Simulation summary

We ran GGA-PBEsol on orthorhombic HfV$_{3}$O$_{8}$ in Immm and found that its net magnetization is 0.2 μB per atom. We ran SevenNet-l3i5 (machine-learned potential) on L21 Co$_{2}$FeSi and found that its ΔE$_{f}$ is -0.4 eV/atom. As measured, it has a formation enthalpy of -154 kJ/mol (powder, 298 K, high-temperature direct synthesis calorimetry). We ran vdW-DF-cx on ferroelectric lithium niobate in R3c (space group Cc before optimization) and found that its V/N is 11 Å3/atom. When it is measured, the volume is 10.55 Å³/atom (diffraction). When orthorhombic gallium antimonide in Cmcm is calculated with GGA-PBE, the calculated band gap is 0.0 eV. In the lab, GaSb (cubic, F-43m) shows a band gap of 0.7 eV (300 K).